Computed values

[r2SCAN] RbNaBe2P2 (space group P-3m1): calculated least direct gap = 1.52 eV
[anisotropic Eliashberg theory in PBEsol] LaGe5 (space group Immm): superconducting temperature by anisotropic Eliashberg theory = 5.8 K; vs measured: superconducting temperature = 7 K (by magnetic susceptibility and resistivity, on a powder)
[r²SCAN+rVV10] Au2 Br3 Cl1 Zn1 (space group Ima2, #46): density = 6.30 g/cm³, cohesive energy = 2.67 eV/atom
[r2SCAN] LiAu2Al (space group Fm-3m): formation energy = -0.55 eV per atom